1. SnPb4SSe4 [R3m]: BEEF-vdW volume 29.9 Å3/atom
2. L12 Fe3Ge: SevenNet-0 (machine-learned potential) volume 12.2 Å3/atom [measured: Fe3Ge (P63/mmc): volume 12.21 Å³/atom (diffraction)]
3. Al2Ga2P3As [Fmm2]: GAM volume 21.5 Å3/atom
4. Sn2ZnCdAs4 [I-4], at p = 4.5 GPa: r2SCAN volume 25.1 Å3/atom
5. ordered ZnS0.25Se0.75 [P3m1], at p = 6 GPa: PET-OMat-S (machine-learned potential) volume 20.9 Å3/atom
6. In6PAs4Sb [Pmm2]: OFR2 volume 28.6 Å3/atom
7. ordered Ta0.25Nb0.75 [P2/m]: PET-MAD-S 1.6 (machine-learned potential) volume 18.2 Å3/atom
8. Ga2Ni4ZrY [P-6m2]: MACE-MPA-0 (machine-learned potential) volume 15.6 Å3/atom
9. AlSc5YN7 [R3m], uniaxial [1-100] strain of -1%: PBEsol volume 11.1 Å3/atom
10. SrHSCl [P63mc]: r2SCAN volume 26.9 Å3/atom
11. Hg4STe2Se [Cm]: PBEsol volume 30.7 Å3/atom
12. ordered BaS0.25Se0.75 [P4/mmm]: HSE03 volume 35.7 Å3/atom